Computed values

DFT-PBE gives c-Si (at 4 GPa) a νH of 0.248, a longitudinal acoustic velocity (polycrystalline average) of 8.965 km/s, a polycrystalline transverse sound velocity of 5.190 km/s and a θD from the mean sound velocity of 635.9 K. In the lab, Si (Fd-3m) at ambient pressure shows a longitudinal speed of sound of 8.97 km/s and a transverse speed of sound of 5.34 km/s. In the lab, Si (diamond cubic, Fd-3m) at ambient pressure shows a Poisson's ratio of 0.28 (300 K, (100) orientation). In the lab, Si (diamond, Fd-3m) at ambient pressure shows a Debye temperature of 640 K (300 K).
DFT-PBEsol gives sudburyite (PdSb) (space group P63/mmc) (+2% biaxial strain in the (0001) plane) an average DOS within approximately ±0.2 eV of the Fermi level of 0.498 states/eV per atom, a Fermi velocity averaged over the Fermi surface of 7.483 10⁵ m/s, a free-carrier plasma energy averaged over all directions of 6.701 eV, an unscreened plasma energy in the basal plane of 6.861 eV, an intraband plasma frequency ωp (E ∥ c) of 6.369 eV and an orientation-averaged ρλ product of 9.831 10⁻¹⁶ Ω m².
DFT-PBEsol predicts that Ru₃OsSi₄ (space group Im3̄m, #229) has a K0 of 287 GPa.
DFT-PBEsol predicts that ZrPtGe (space group F4̄3m, #216) (+2% biaxial strain in the (111) plane) has a longitudinal acoustic velocity (polycrystalline average) of 4.708 km/s, a polycrystalline transverse sound velocity of 2.462 km/s and a θD from the mean sound velocity of 303.9 K.
HSE06@PBE predicts that wurtzite CdSe (space group P6₃mc, #186) has a theoretical bandgap of 1.4 eV. When it is measured, the band gap is 1.7 eV (bulk).
HSE06@PBE predicts that rock-salt RbF has a theoretical bandgap of 7.8 eV. Measurements on it find a band gap of 10.3 eV (NaCl structure).
DFT-PBEsol predicts that NiAgRh₂ (space group I4/mmm, #139) has a mass density of 11.39 g/cm³, a mean NN distance of 2.648 Å, a lattice constant a of 3.745 Å, a lattice parameter c of 7.740 Å and a ⟨d⟩ from the Rh site to its 12 NNs of 2.678 Å.
r²SCANh gives rock-salt SrS (space group Fm-3m) (+3% shear strain between [001] and [110]) a theoretical Eg^dir of 3.874 eV. In experiments on unstrained SrS (NaCl structure, Fm-3m), the smallest direct gap is 4.83 eV (2 K, at X).
DFT-PBEsol predicts that rhombohedral LaAlO₃ has an average volume per atom of 11 Å³/atom. In experiments on it, the volume is 10.85 Å³/atom (diffraction).
DFT-PBEsol gives LaNi2P2 (space group I4/mmm) (remark: without LO-TO splitting) a maximum zone-center phonon frequency (no LO-TO splitting) of 331 cm-1.
DFT-PBEsol predicts that Pt₂Ga₃ (space group P3̄m1, #164) (on the lattice of Pt2Cu3) has a ρab (phonon-limited, 300 K) of 11.75 micro-ohm cm, a ρc (phonon-limited, 300 K) of 23.12 micro-ohm cm, an EPC constant λ of 0.451 and a mean free path of electrons at 300 K of 11.49 nm.
PBE0 gives RuSe₂ (space group Pnnm, #58) (remark: doubtful: the step to a band edge, which was taken from another method's bands, may not hold here) a theoretical Eg^dir of 2.559 eV.
DFT-r2SCAN gives CsCl-type IrAl (remark: doubtful) an average DOS within approximately ±0.4 eV of the Fermi level of 0.230 states/eV per atom.
DFT-PBE predicts that cubic SrF₂ (at 3 GPa) has a lowest optical phonon frequency at Γ (imaginary shown as negative) of 237.0 cm-1.
DFT-PBEsol predicts that dolomite-type SrB2SnO6 (space group R-3) (remark: without LO-TO splitting) has a maximum zone-center phonon frequency (no LO-TO splitting) of 1221 cm-1.
DFT-PBEsol gives ZrTa₂C₃ (space group P3̄m1, #164) a ρ0 × λ (∥ c) of 9.707 10⁻¹⁶ Ω m².
DFT-PBEsol gives kotulskite (PdTe) (space group P63/mmc) (+0.75% biaxial strain in the (0001) plane) a ρ0λ within the basal plane of 11.49 10⁻¹⁶ Ω m², a ρ0 × λ (∥ c) of 6.779 10⁻¹⁶ Ω m², a strain energy of 1.302 meV per atom and a ⟨σ∥⟩ (tension positive) of 1.358 GPa.
PBEsol on HSE06 bands + SOC gives beta-BeO (+0.75% shear strain between [100] and [001]) an electron mobility (directional average, 300 K) of 456.7 cm2/V·s.
GFN1-xTB (tight binding) gives omega-phase Ti (at 8 GPa) an average volume per atom of 17 Å³/atom. Experimentally, Ti (P63/mmc) at ambient pressure has a volume of 17.64 Å³/atom (diffraction).
DFT-PBEsol predicts that Ge3Si5 (space group P-4m2) has a VRH shear modulus G of 58.60 GPa, a Hill-averaged Young's modulus of 142.8 GPa, an elastic stiffness c11 of 170.9 GPa, an elastic stiffness c12 of 27.96 GPa and an elastic stiffness c13 of 55.08 GPa.
DFT-PBE predicts that Pd₂In₃ (space group P3̄m1, #164) has an average volume per atom of 21 Å³/atom.
DFT-PBEsol predicts that epsilon-Ti2N (space group P42/mnm) (+1.6% uniaxial strain along [110]) has an average Poisson strain of -0.300 %.
DFT-PBEsol predicts that zinc-blende InP has an average volume per atom of 25 Å³/atom. Measurements on it find a volume of 25.03 Å³/atom (diffraction).
PET-OMAD-S (machine-learned potential) gives cubic Laves phase YAl₂ an average volume per atom of 20 Å³/atom.